DFT results

[HSE06] NbIrCuAl [F-43m]: calculated smallest direct gap = 1.561 eV, Hill-averaged shear modulus GH = 52.01 GPa, Young's modulus E in the Hill approximation = 144.4 GPa, elastic stiffness constant C11 = 240.0 GPa, elastic stiffness constant C12 = 204.0 GPa, elastic stiffness constant C44 = 102.2 GPa
[HISS] PbMnF6 [P-1], lattice fixed to that of MnSnF6: net spin moment = 0.0 Bohr magnetons per atom
[r²SCAN] Zn3BeS2TeSe [Amm2]: static dielectric constant κ = 9
[r2SCAN+D3(BJ)] Pt5Se6Te4 [P3m1], P = 1.5 GPa: volume per atom = 21 A^3/atom
[PBEsol] Al2Cu3Ti [P4/mmm]: net spin moment = 0.1 Bohr magnetons per atom
[HSE06] AlGa2Y2N5 [R-3m], lattice fixed to that of Y2Sc2AlN5 (remark: without LO-TO splitting): top zone-centre optical mode = 648 cm-1
[GLLB-SC] Al2GaInN4 [C2/m]: calculated smallest direct gap = 4.104 eV
[r²SCAN] CuCsS [Cmcm]: ΔHf = -0.9 eV atom⁻¹
[PBEsol] SiO2 [P1]: incompressibility = 51 GPa; vs measured: SiO2 (amorphous, fused silica): bulk modulus = 37 GPa (298 K, adiabatic)
[HSE06+D3(BJ)] Ga5N4 [R-3m]: calculated band-gap energy = 0.0 eV
[HLE17] Pb3ZnSTe3 [R3m]: hole eff. mass (directional harmonic avg.) = 0.251 m_0
[rMS-RPBEl] Ti2In [P63/mmc]: density of electronic states g(E) within roughly 0.2 eV on either side of the Fermi level = 1.275 states/eV per atom
[HISS] Ru3Ta2Sc [P4/mmm]: calculated band-gap energy = 0.0 eV
[WC] K2MgSiTe4 [I-4]: volume per atom = 35 A^3/atom
[r²SCAN] GaMgPt2 [P4/mmm]: incompressibility = 160 GPa
[HSEsol] Cu8Mn [I4/mmm] (remark: not the ground state): density of electronic states g(E) within roughly 0.2 eV on either side of the Fermi level = 0.252 states/eV per atom, electron spin polarization in an energy window around EF = -7.43 %, largest single-site spin moment (m_max) = 4.321 μB
[r²SCAN] Sn3Si4C3 [R3m], (0001)-plane biaxial strain: +3%: lattice strain Δd/d0 of the (0001) planes = -1.079 %
[PBEsol+SOC] Al2CuCo3 [P4mm], (001)-plane biaxial strain: -3%: net spin moment = 0.4 Bohr magnetons per atom
[HSE12s] anti-CdI2-type dititanium monoxide, +4.5% [11-20]/[1-100] shear strain: wavenumber of the lowest-lying optical phonon at the Brillouin zone centre (negative if imaginary) = 181.0 cm-1
[PET-OMAD-S (machine-learned potential)] Ga2Cd6N [Fm-3m]: Hill-averaged shear modulus GH = 18.88 GPa, Young's modulus E in the Hill approximation = 51.80 GPa, elastic stiffness constant C11 = 98.27 GPa, elastic stiffness constant C12 = 51.93 GPa, elastic stiffness constant C44 = 16.46 GPa, ν_VRH = 0.372
[MACE-MPA-0 (machine-learned potential)] GaAlIn2Se6 [P1]: incompressibility = 26 GPa
[PBEsol] B3PAsSb [Cm]: calculated band-gap energy = 0.6 eV
[SCAN+rVV10] Pt2FeSc [C2/m]: density of electronic states g(E) within roughly 0.4 eV on either side of the Fermi level = 0.493 states/eV per atom, electron spin polarization in an energy window around EF = -68.19 %, largest single-site spin moment (m_max) = 2.968 μB
[r²SCAN] zirconium monosilicide [F-43m]: volume per atom = 28 A^3/atom; vs measured: ZrSi (Cmcm): volume = 17.49 Å³/atom (diffraction)